* Pd3Sn4 in R-3m: r2SCAN meta-GGA volume 21.2 Å³/atom
* Ti4IrAu in P4/mmm: LAK (remark: doubtful: the average over energy may be far from the value at the Fermi level itself, and can even change the other way) density of states within about 0.2 eV of the Fermi level 0.410 states/eV per atom
* Mo2Se3Te in R3m: optB88-vdW (remark: doubtful: it includes the strain energy of another functional's geometry) formation energy -0.54 eV/atom
* Hf2FeN (hafnium iron nitride) in P6_3/mmc: PET-OMat-S (machine-learned potential) (remark: without LO-TO splitting) highest zone-center phonon frequency 459 cm-1
* Ru6Al4SiGe in C2/m, -0.5% [100] uniaxial strain: r2SCAN meta-GGA reflectance at 589 nm 24.64 %, refractive index at 589 nm 2.274, extinction coefficient at 589 nm 1.162, refractive index at 193 nm 2.558, extinction coefficient at 193 nm 1.151
* WMoPd4 intermetallic in P4/mmm, +4.5% shear, axes [001] and [110]: EAM (force field) energy relative to the unstrained cell 5.161 meV/atom, shear stress 2.342 GPa
* Ti4FeCu3 intermetallic in P4/mmm: r2SCAN meta-GGA (remark: doubtful) bulk modulus 138 GPa
* Ni8SbP2 in C2/m: HSE06 hybrid DFT volume 11.7 Å³/atom
* RbHg2ScTe4 (rubidium mercury scandium telluride) in I222, +2.25% shear, axes [010] and [100]: DFT (PBEsol) calculated band gap 1.17 eV
* KHgCl3 (potassium mercury chloride) in Pm-3m: DFT (PBEsol) formation energy -1.16 eV/atom; vs expt.: KHgCl3 (phase not stated): formation enthalpy = -671.1 kJ/mol
* RbKCu2F6 (rubidium potassium copper fluoride) in I422, pressurized to 4 GPa: DFT (PBEsol) density of states within about 0.2 eV of the Fermi level 0.329 states/eV per atom, spin polarisation near the Fermi level -1.32 %, largest spin moment on one atom 0.102 μB
* MnC18N5H16O4 in P-1, +4.5% uniaxial strain along [001], other dimensions held: GW (G₀W₀@r2SCAN) calculated band gap 3.41 eV
* In3Al2B3P8 in P222: DFT (PBEsol) mean electron effective mass 0.36 m_e
* MnAl2Ga intermetallic in P6_3/mmc, parallel spins: DFT (PBEsol) density of states within about 0.4 eV of the Fermi level 0.764 states/eV per atom, spin polarisation near the Fermi level -53.78 %, largest spin moment on one atom 1.143 μB
* HfTa3C4 (hafnium tantalum carbide) in C2/m: r2SCAN meta-GGA mean distance from the Hf site to its 6 nearest neighbours 2.278 Å
* Ag3AsO4 in P-43n: PET-MAD-S 1.6 (machine-learned potential) volume 14.5 Å³/atom; vs expt.: volume = 14.31 Å³/atom (diffraction)
* MnPd2Ga intermetallic in Fm-3m: OFR2 net magnetic moment 1.05 μB/atom
* LiYbRhSb in F-43m: r2SCAN+rVV10 (remark: 4f moments left out) density of states within about 0.2 eV of the Fermi level 0.573 states/eV per atom, mean Fermi velocity 4.452 10⁵ m/s, largest spin moment on one atom 0.000 μB
* RbAgC2N2 in R-3m: PET-MAD-S 1.6 (machine-learned potential) (remark: without LO-TO splitting) highest zone-center phonon frequency 2147 cm-1
* Fr2NiH4 (francium nickel hydride) in I4/mmm: PET-MAD-S 1.6 (machine-learned potential) volume 25.4 Å³/atom
* LaTaSbO6 in P312: CHGNet 0.3.0 (machine-learned potential) (remark: without LO-TO splitting) highest zone-center phonon frequency 655 cm-1
* WMnFeGa intermetallic in P-43m: MACE-MPA-0 (machine-learned potential) bulk modulus 171 GPa
* HgMgS2 (mercury magnesium sulfide) in R3m: DFT (PBEsol) mean electron effective mass 0.10 m_e
* WN in Pnma: CHGNet 0.3.0 (machine-learned potential) volume 10.4 Å³/atom; vs expt.: WN (P-6m2): volume = 10.23 Å³/atom (diffraction)
* In4BiS3 (indium bismuth sulfide) in I4/mmm, pressurized to 6 GPa: DFT-LDA density of states within about 0.2 eV of the Fermi level 0.347 states/eV per atom
* VPt2S6 (vanadium platinum sulfide) in P-3m1, pressurized to 8 GPa: DFT-LDA density of states within about 0.2 eV of the Fermi level 0.341 states/eV per atom, spin polarisation near the Fermi level 43.46 %, largest spin moment on one atom 1.098 μB, magnetocrystalline anisotropy (positive for an easy axis) 0.018 meV/atom, magnetocrystalline anisotropy per volume (positive for an easy axis) 0.178 MJ/m³, orbital moment of the most magnetic element -0.025 μB
* Ba4Bi2S in I4/mmm, at 4.5 GPa: MACE-MPA-0 (machine-learned potential) volume 39.9 Å³/atom
* Mn2Fe5Zn intermetallic in I4/mmm: r2SCAN meta-GGA (remark: doubtful: it relaxed to a cell whose proportions differ from the given one's by over 8%) calculated band gap 0.00 eV
* Sr2PdLiAs2 (strontium palladium lithium arsenide) in P-6m2, -0.5% [010] uniaxial strain: DFT (PBEsol) density of states within about 0.2 eV of the Fermi level 0.553 states/eV per atom, energy relative to the unstrained cell 0.174 meV/atom, uniaxial stress, positive in tension -0.494 GPa
* ScCr2Ge2 (scandium chromium germanide) in I4/mmm, under biaxial strain of -1.5% in the (001) plane, other dimensions fixed: HSE06 hybrid DFT density of states within about 0.2 eV of the Fermi level 0.248 states/eV per atom, largest spin moment on one atom 3.525 μB, energy relative to the unstrained cell 5.187 meV/atom, mean in-plane stress, positive in tension -3.289 GPa
* Sc4AsTeSe3 in P1, ordered variant in P1: HSE06 hybrid DFT calculated band gap 0.00 eV
* magnetite (Fe3O4) in Fd-3m, +1% [110] uniaxial strain: MS-PBEl density of states within about 0.4 eV of the Fermi level 0.316 states/eV per atom, spin polarisation near the Fermi level -86.79 %, largest spin moment on one atom 3.769 μB; vs expt.: unstrained Fe3O4 (Fd-3m): ordered moment = 3.82 μB (single crystal, for Fe, 298 K, A (tetrahedral) site, 1.2% Ti, room temperature uncertain)